DFT results

| Crystal | Space group | Case | Method | Result | measured |
|---|---|---|---|---|---|
| tungstia (WO3) | P4/nmm, tetragonal | (001) slab | r²SCAN+rVV10 | ionization potential (IP) 8.0 eV | - |
| ReB2-type ruthenium diboride | - | - | r²SCAN | shear modulus G 191 GPa; Young's modulus of elasticity 476 GPa | RuB2 (Pmmn): Young's modulus = 366 GPa (polycrystal, nanoindentation) |
| CuInHfSe3 | Cmcm | - | HSE06 | calculated energy gap 0.9 eV | - |
| Li2YScGe2 | P-4m2, tetragonal | - | r²SCAN | calculated energy gap 0.0 eV | - |
| TlCu3S2 | P-3m1, trigonal | - | r²SCAN | mass density 5.49 g/cm³; formation energy ΔE_cp relative to the most competing phases 18 meV per atom; cohesive energy 3.56 eV per atom | - |
| Zn3Te2S | Cmc21 | - | r²SCANh | static ε_r 10 | - |
| ordered Zr0.5Ti0.5O2 | P2/c, monoclinic | - | r²SCAN+rVV10 | volume per atom 11 A^3/atom | - |
| Hf2Zr3AlSi2N | C2/c, monoclinic | - | r²SCAN | minimum over directions of the r2SCAN phonon-limited resistivity ρ at 300 K 85.25 micro-ohm cm; ratio of the largest to the smallest principal resistivity calculated with r2SCAN 1.67; Ziman resistivity ρ_e-ph at T = 77 K (r²SCAN) 16.12 micro-ohm cm; phonon-limited temperature coefficient of resistivity α (r2SCAN, 300 K) 0.372 % per K; electron transport lifetime τ_tr at 300 K (Drude model, r2SCAN) 10.4 fs; unscreened plasma frequency ω_p from the r²SCAN functional 2.11 eV | - |
| Sc4SbSeBr4 | P2/m, monoclinic | (001) slab | r²SCAN | work function 3.9 eV | - |
| Pm3Pd20P6 | Fm-3m, cubic | - | r²SCAN | ΔH_f -0.8 eV per atom | - |
| Tl4BaTe7 | P4/mbm, tetragonal | - | r²SCAN+rVV10 | calculated E_g^dir 0.48 eV | - |
| HgZnSnS4 | I-4, tetragonal | - | r²SCAN+rVV10 | bulk modulus B 38 GPa | - |